Q: What does PET-MAD-S 1.6 (machine-learned potential) give for Au3AlSbP in P21/m?
A: The cell volume per atom is 19.3 Å³/atom.

Task: estimate the r2SCAN result for cubic pyrochlore Ta<sub>2</sub>Pb<sub>2</sub>O<sub>7</sub>.
Answer: cell volume per atom 14.1 Å³/atom

Q: What does MS-B86bl give for Pd<sub>2</sub>ZrSb in P6<sub>3</sub>/mmc?
A: The cell volume per atom is 18.5 Å³/atom.

Task: estimate the PET-OMAD-S (machine-learned potential) result for ordered Hf<sub>0.75</sub>Ti<sub>0.25</sub>P in P-6m2 (P-6m2 configuration, 0% heteroatomic pairs).
Answer: cell volume per atom 16.9 Å³/atom

Q: What does r2SCAN give for GaNi<sub>4</sub>Zr<sub>2</sub>Sb in P-3m1 (uniaxial [1-100] strain of -1%)?
A: The cell volume per atom is 15.1 Å³/atom.

Task: estimate the PBEsol result for In2GaSbN4 in Amm2.
Answer: cell volume per atom 14.6 Å³/atom

Q: What does MEAM (force field) give for FeCo7 in P-6m2?
A: The cell volume per atom is 11.2 Å³/atom.

Q: What does PBEsol give for Hg<sub>4</sub>BeSe<sub>5</sub> in I-4 (-1.6% equibiaxial strain in (100))?
A: The cell volume per atom is 25.6 Å³/atom.

Task: estimate the r2SCAN+D3(BJ) result for CeHI<sub>2</sub> in R3m.
Answer: cell volume per atom 29.2 Å³/atom

Q: What does PBEsol give for Cu<sub>3</sub>CaO<sub>4</sub> in Cmmm (remark: doubtful)?
A: The cell volume per atom is 11.9 Å³/atom.

Q: What does HISS give for Ni<sub>7</sub>Ge in P-6m2 (remark: doubtful: the cell isn't fully relaxed)?
A: The cell volume per atom is 12.1 Å³/atom.

Task: estimate the HSE06+D3(BJ) result for C<sub>18</sub>H<sub>14</sub>N<sub>2</sub>S<sub>4</sub> in P2<sub>1</sub>/c (+1% equibiaxial strain in (100)).
Answer: cell volume per atom 11.2 Å³/atom
As measured, unstrained C18H14N2S4 (P21/c) has a volume of 11.28 Å³/atom (295 K, diffraction).

Task: estimate the PET-OMat-S (machine-learned potential) result for Co4CuSe8 in F-43m (+1.2% uniaxial strain along [001]).
Answer: cell volume per atom 19.0 Å³/atom

Task: estimate the HSE06 result for GaInB<sub>4</sub>As<sub>6</sub> in Cm (uniaxial [001] strain of -1%).
Answer: cell volume per atom 16.8 Å³/atom

Q: What does PET-OMAD-S (machine-learned potential) give for MoGe<sub>2</sub> in P6<sub>2</sub>22?
A: The cell volume per atom is 14.8 Å³/atom.
Measurements on MoGe2 (Pnma) find a volume of 15.65 Å³/atom (diffraction).

Q: What does HSE06 give for CdPb<sub>3</sub>Se<sub>4</sub> in I4/mmm?
A: The cell volume per atom is 27.8 Å³/atom.

Task: estimate the PBEsol result for MgPd3Cu2 in P-3m1 (+1.5% biaxial strain in the (10-10) plane).
Answer: cell volume per atom 13.9 Å³/atom

Q: What does optB88-vdW give for Al<sub>5</sub>Ru<sub>2</sub>Co<sub>2</sub>Rh in P4/mmm?
A: The cell volume per atom is 12.8 Å³/atom.

Task: estimate the r2SCAN result for Mo<sub>5</sub>Ta<sub>3</sub> in Imm2 (-1% equibiaxial strain in (100)).
Answer: cell volume per atom 16.2 Å³/atom

Q: What does SCAN+rVV10 give for D03 AlFe<sub>3</sub> (-1% equibiaxial strain in (111)) (remark: doubtful)?
A: The cell volume per atom is 11.7 Å³/atom.

Task: estimate the AM05 result for ordered Sn<sub>0.875</sub>Si<sub>0.125</sub> in Cm.
Answer: cell volume per atom 33.1 Å³/atom

Q: What does BEEF-vdW give for ZnTi<sub>2</sub>N MAX phase (+1% equibiaxial strain in (0001))?
A: The cell volume per atom is 13.5 Å³/atom.

Task: estimate the PBEsol result for Pb5Cd2Se2Te5 in R3m.
Answer: cell volume per atom 30.0 Å³/atom

Q: What does PBEsol give for LiNbIrAl in P-42m (-0.8% biaxial strain in the (100) plane)?
A: The cell volume per atom is 14.4 Å³/atom.

Q: What does LDA give for InSbSe2 in P4/mmm?
A: The cell volume per atom is 24.8 Å³/atom.

Task: estimate the HSE06 result for BaCaTi2O6 (barium calcium titanium oxide) in Pmm2, orthorhombic (ε_biax = -2.4% in the (100) plane).
Answer: cell volume per atom 11.8 Å³/atom

Task: estimate the PBEsol result for Li3Mg in I4/mmm.
Answer: cell volume per atom 19.9 Å³/atom

Q: What does r2SCAN give for AuFe<sub>4</sub>GeC<sub>2</sub> in P-6m2?
A: The cell volume per atom is 11.0 Å³/atom.

Task: estimate the r2SCAN result for CoTaZrSi<sub>2</sub> in I-4m2.
Answer: cell volume per atom 15.9 Å³/atom

Q: What does optB88-vdW give for LiBrF<sub>6</sub> in R-3m?
A: The cell volume per atom is 15.0 Å³/atom.

Task: estimate the r2SCAN+rVV10 result for GeSSe in P6<sub>3</sub>mc.
Answer: cell volume per atom 21.4 Å³/atom

Q: What does HSE06+D3(BJ) give for SiCl<sub>2</sub>F<sub>3</sub>I in Cmce (at a pressure of 1 GPa)?
A: The cell volume per atom is 21.0 Å³/atom.